Computed values

Formula; Space group; Case; experimental value; Method; Remark; Result
Y4LuSb5; I4/m; -; -; HSE06; -; density of states within about 0.2 eV of the Fermi level 0.095 states/eV per atom
CoPt; R-3m; at 9 GPa; CoPt (P4/mmm): ordered moment = 1.7 μB (for Co, on a powder); r2SCAN-L; -; "density of states within about 0.2 eV of the Fermi level 0.961 states/eV per atom; mean Fermi velocity 4.110 10⁵ m/s; spin polarisation near the Fermi level -63.73 %; largest spin moment on one atom 1.896 μB"
Mn3CP; Cmcm; -; -; r²SCAN; -; "density of states within about 0.2 eV of the Fermi level 0.442 states/eV per atom; spin polarisation near the Fermi level -17.89 %; largest spin moment on one atom 2.749 μB"
CaCu3PdZn2; Fmm2; -0.8% biaxial strain in the (001) plane; -; r²SCAN; doubtful; density of states within about 0.2 eV of the Fermi level 0.328 states/eV per atom
YZr4TiGe4; P4/m; -; -; LDA (VWN); -; density of states within about 0.2 eV of the Fermi level 0.954 states/eV per atom
Zr2Nb2Ge3; C2/m; +1.5% biaxial strain in the (001) plane; -; BEEF-vdW; -; density of states within about 0.2 eV of the Fermi level 0.455 states/eV per atom
MoPSb; Cmc21; -; -; r²SCAN; -; density of states within about 0.2 eV of the Fermi level 0.191 states/eV per atom
CdHgS2; P4/mmm; -; -; HSE06; -; density of states within about 0.2 eV of the Fermi level 0.144 states/eV per atom